Calculated properties

| crystal | symmetry | case | observed | functional | remark | volume [Å³ per atom] |
|---|---|---|---|---|---|---|
| Zr6PdSe2 | P-62m | at 15 GPa | - | r2SCAN+SOC | - | 18.3 |
| cubic HfNi$_4$Cd | F$\bar{4}$3m | - | - | AM05 | - | 12.9 |
| tetragonal WCu$_4$ | I4/m | - | - | DFT-r2SCAN | - | 12.4 |
| WSSe | R3m | - | - | HSE06+D3 | - | 19.1 |
| tetragonal Ba$_2$GaNbO$_6$ | P4/mmm | uniaxial [100] strain of -0.8% | - | MACE-MPA-0 (machine-learned potential) | - | 13.8 |
| BiVCl6 | R-3 | -2% uniaxial strain along [0001] | - | DFT-r2SCAN | - | 24.9 |
| trigonal RhSeBr | P3m1 | - | - | r2SCAN+rVV10 | - | 22.3 |
| tetragonal RhCo$_3$Ni$_2$Pt$_6$ | I4/mmm | - | - | DFT-HSE06 | doubtful | 14.0 |
| tetragonal V$_2$PdCu | P4/mmm | - | - | PET-OMat-S (machine-learned potential) | - | 13.4 |
| monoclinic VSn$_2$S$_4$Se$_2$ | C2/m | - | - | rVV10 | - | 23.2 |
| TiPtAl2 | P4/mmm | - | - | MACE-MPA-0 (machine-learned potential) | - | 15.3 |
| monoclinic Li$_2$HgSiSSe$_3$ | Cm | ordered Cm structure with 67% unlike-atom pairs | - | DFT-HSE06 | - | 23.1 |
| rhombohedral Nb$_8$CuNi$_3$Pt$_{12}$ | R$\bar{3}$m | - | - | PET-OMat-S (machine-learned potential) | - | 15.9 |
| cubic LuWF$_6$ | Fm$\bar{3}$m | - | - | optB88-vdW | - | 18.5 |
| trigonal InGa$_3$Al$_4$N$_8$ | P3m1 | uniaxial [0001] strain of +1.5% | - | PET-MAD-S 1.6 (machine-learned potential) | - | 11.5 |
| Co5Ge | P-3m1 | at 5 GPa | - | DFT-PBEsol | - | 10.6 |
| tetragonal Zn$_3$Pb$_2$S$_4$Se | I$\bar{4}$m2 | - | - | DFT-PBEsol | - | 24.6 |
| CTe2 | Cmce | at 0.5 GPa | - | DFT (LDA) | - | 26.3 |
| alpha-MoB$_2$ | P6/mmm | uniaxial [1$\bar{1}$00] strain of +0.5% | unstrained MoB2 (P6/mmm): volume 8.14 Å³/atom (diffraction) | DFT (LDA) | - | 8.5 |
| tetragonal CaCuZn$_2$Se$_4$ | I$\bar{4}$2m | - | - | DFT (LDA) | - | 23.7 |
| orthorhombic Cl | Cmce | under 1.5 GPa | Cl (Cmce) at ambient pressure: volume 27.89 Å³/atom (55 K, diffraction) | rev-vdW-DF2 | - | 23.2 |
| tetragonal V$_7$Cu | I4/mmm | - | - | optB88-vdW | - | 13.1 |
| tetragonal TiMnPtZn | I$\bar{4}$m2 | - | - | MACE-MPA-0 (machine-learned potential) | doubtful | 14.6 |
| orthorhombic NiAl$_3$ | Pmmm | under biaxial strain of +1.6% in the (001) plane | - | EAM (force field) | - | 14.0 |
| trigonal Co$_3$PdNi$_2$ | P3m1 | - | - | MACE-MPA-0 (machine-learned potential) | - | 11.8 |
| monoclinic InAl$_2$GaSb$_3$As | Pm | under biaxial strain of +2% in the (001) plane | - | DFT-HSE06 | - | 29.7 |
| monoclinic LaYAg$_3$Zn | Cm | under biaxial strain of +2% in the (100) plane | - | DFT-PBEsol | - | 22.0 |
| orthorhombic In$_4$AlP$_4$Sb | Imm2 | - | - | DFT-PBEsol | - | 25.9 |
| orthorhombic Hf$_3$TiPt$_6$ | Amm2 | - | - | SG4 | - | 16.8 |
| monoclinic P$_4$SO$_6$ | P2$_1$/c | under 2 GPa | - | HSE06+D3(BJ) | - | 14.0 |
| orthorhombic Os$_3$O$_6$Br$_5$Cl | Fmm2 | uniaxial [100] strain of +1% | - | r2SCAN+D3(BJ) | - | 20.5 |
| trigonal La$_2$Al$_3$LuO$_9$ | P3m1 | - | - | DFT-r2SCAN | - | 12.0 |